DFT results

## Ga$_2$TeSe in R3m, rhombohedral
DFT-r2SCAN results
calculated direct band gap: 0.877 eV
lab value: GaTe0.5Se0.5 (alloy, monoclinic, C2/m): band gap 1.8 eV (nanostructure, photoluminescence)

## GaAl3O6 in R3, +1.2% biaxial strain in the (0001) plane
DFT-PBE results
calculated direct band gap: 4.303 eV
lab value: GaAl3O6 (alloy, R-3c): band gap 7.88 eV (film, XPS energy-loss onset)

## Na$_2$ZnBr$_4$ in Pnma, orthorhombic, -0.75% (001) biaxial strain
DFT-r2SCAN results
calculated direct band gap: 4.488 eV

## In$_2$GaAl$_3$P$_2$N$_4$ in P1, triclinic, +3.6% (001) biaxial strain
rev-vdW-DF2 results
calculated direct band gap: 0.865 eV